{"formula": "Sr2GeO4", "sg": "#70", "case": "substitutional gallium impurity at the germanium site (Ga_Ge), substituted fraction x = 1/4", "xc": "RS-DDH", "computed widest band gap in the vicinity of the Fermi level [eV]": 4.423, "computed E_LUMO − E_HOMO [eV]": 1.387, "net μ_spin per cell [Bohr magnetons]": 1, "maximum spin magnetic moment on a single atom [Bohr magnetons]": 0.229}
{"formula": "SnCdGeO4", "sg": "#26", "xc": "HISS", "computed widest band gap in the vicinity of the Fermi level [eV]": 1.749, "computed E_LUMO − E_HOMO [eV]": 1.749}
{"formula": "VHfO4", "sg": "#12", "case": "substitutional nitrogen impurity at the oxygen site (N_O) (site 1 of 4), substituted fraction x = 1/24", "xc": "r2SCAN+D3(BJ)", "computed widest band gap in the vicinity of the Fermi level [eV]": 1.448, "computed E_LUMO − E_HOMO [eV]": 0.910}
{"formula": "ZnMg3Si2O8", "sg": "#164", "case": "substitutional germanium impurity at the silicon site (Ge_Si), substituted fraction x = 1/6", "xc": "HSE06", "computed widest band gap in the vicinity of the Fermi level [eV]": 5.785, "computed E_LUMO − E_HOMO [eV]": 5.785}
{"formula": "chalcopyrite AlCuTe2", "xc": "r2SCAN", "computed widest band gap in the vicinity of the Fermi level [eV]": 1.652, "computed E_LUMO − E_HOMO [eV]": 1.652, "experiment": "band gap = 2.06 eV (chalcopyrite, 300 K)"}
{"formula": "GaLi3Cs2O4", "sg": "#72", "case": "substitutional nitrogen impurity at the oxygen site (N_O), substituted fraction x = 1/16", "xc": "HSE06", "computed widest band gap in the vicinity of the Fermi level [eV]": 2.481, "computed E_LUMO − E_HOMO [eV]": 2.481, "net μ_spin per cell [Bohr magnetons]": 1, "maximum spin magnetic moment on a single atom [Bohr magnetons]": 0.672}
{"formula": "BiGaCo2Nb2", "sg": "#122", "case": "neutral cobalt vacancy defect (v_Co), simulation box of 24 atoms", "xc": "HSE06", "computed widest band gap in the vicinity of the Fermi level [eV]": 0.605, "computed E_LUMO − E_HOMO [eV]": 0.000}
{"formula": "MgB7", "sg": "#74", "xc": "PBEsol", "remark": "doubtful: it relaxed to a cell whose proportions differ from the given one's by over 8%", "computed widest band gap in the vicinity of the Fermi level [eV]": 1.408, "computed E_LUMO − E_HOMO [eV]": 1.408, "experiment": "band gap = 1.9 eV (single crystal, UV-vis spectroscopy)"}
{"formula": "WMo3Se6Te2", "sg": "Pmm2", "case": "Sb substituting for Te, 1 in 4", "xc": "DD-RSH-CAM", "remark": "doubtful: a hybrid seldom loses a moment, so this one has probably kept a false state from its start", "computed widest band gap in the vicinity of the Fermi level [eV]": 0.838, "computed E_LUMO − E_HOMO [eV]": 0.000, "net μ_spin per cell [Bohr magnetons]": 0.000, "maximum spin magnetic moment on a single atom [Bohr magnetons]": 0.000}
{"formula": "NbTaAl2O8", "sg": "#8", "xc": "DD-RSH-CAM", "computed widest band gap in the vicinity of the Fermi level [eV]": 7.006, "computed E_LUMO − E_HOMO [eV]": 7.006}
{"formula": "Tl2ScSbTe4", "sg": "#10", "case": "substitutional germanium impurity at the antimony site (Ge_Sb), substituted fraction x = 1/4", "xc": "HSE06", "computed widest band gap in the vicinity of the Fermi level [eV]": 0.412, "computed E_LUMO − E_HOMO [eV]": 0.000}
{"formula": "Mg2CdHgTe4", "sg": "I-4", "xc": "HSE06", "computed widest band gap in the vicinity of the Fermi level [eV]": 1.913, "computed E_LUMO − E_HOMO [eV]": 1.913}